Calculated properties

O'3-NaNiO2 was studied in BLYP, where its spin moment of Ni equals 0.70 μB. Experimentally, it has an ordered moment of 1 μB (monoclinic Jahn-Teller distorted layered structure, powder, for Ni, neutron diffraction).
Heusler Ni2TiIn was studied in HSE, where its spin moment of Ni equals 0.18 μB and its spin moment of Ti equals 0.29 μB.
Within r²SCAN, CdCl2-type NiI2 is found to have a spin moment of Ni of 1.43 μB. Experiment gives it an ordered moment of 1.6 μB (for Ni, at 4.2 K).
infinite-layer LaNiO2 was studied in r2SCANh, where its spin moment of Ni equals 1.18 μB.